Compound	Space group	Case	lab value	Theory	Remark	Result
SrCa2SSe2	Immm	-3.6% biaxial strain in the (001) plane	-	DFT-PBEsol	-	energy relative to the unstrained structure 24.11 meV atom⁻¹; mean in-plane normal stress in the tension-positive convention -4.405 GPa
B2O5SrZn	C2	-	-	DFT-PBEsol	-	formation energy from the elements -2.45 eV/atom
Ca2HfSnO6	C2/m	on the lattice of Sr2HfSnO6	-	DFT-r2SCAN	-	frequency of the lowest Γ-point optical mode (negative values denote imaginary frequencies) 61.29 cm^-1; mean electronic dielectric constant ε∞ 3.973; polarization-averaged long-wavelength refractive index 1.993
plattnerite (lead dioxide)	-	-	volume 13.87 Å³/atom (diffraction)	B3LYP	-	average volume per atom 14.4 Å³ per atom
wurtzite ZnS	P63mc	-	ZnS (F-43m): highest zone-centre phonon 277.5 cm⁻¹ (16 K, Raman scattering)	PBEsol+U	without LO-TO splitting	top zone-centre optical mode 336 cm^-1
I6MgPb2	C2/m	-	-	rVV10	-	electron band mass 0.37 m_e
KLiPdCl6	P312	-	-	PET-OMat-S (machine-learned potential)	-	c44 6.37 GPa; Hill-averaged Poisson ratio 0.296; isotropic aggregate VP 3.070 km/s; transverse acoustic velocity vT in polycrystalline form 1.654 km/s; θD from the mean sound velocity 181.4 K
GeHf3O8	Pmmm	-	-	DFT-HSE06	-	calculated band gap 3.30 eV
KNa2P	Fm-3m	-	-	DFT (LDA)	-	mh* (harmonic average over directions) 0.318 m_e; VRH shear modulus G 18.04 GPa; isotropic Young's modulus in the Voigt–Reuss–Hill (VRH) scheme 44.83 GPa; c11 48.22 GPa; c12 19.44 GPa
AlMgZn	P-62m	-	-	DFT-PBEsol	-	resistivity ρ at 300 K 8.1 micro-ohm cm
Al4As4Ga2NP	Cm	-	-	PET-MAD-S 1.6 (machine-learned potential)	-	average volume per atom 20.0 Å³ per atom
sodium tin bromide	Cmc21	-	-	DFT (LDA)	-	average volume per atom 29.5 Å³ per atom
Bi12O20Sn	I23	-	-	HISS	-	electron band mass 0.64 m_e
Cd2HgMgTe4	Pm	-	-	DFT-HSE06	without LO-TO splitting	top zone-centre optical mode 248 cm^-1
Al2CaZn	R-3m	-	-	DFT-HSE06	-	θD from the mean sound velocity 382.1 K
O3SbSc	R3m	-	-	DFT-HSE06	-	electron band mass 0.58 m_e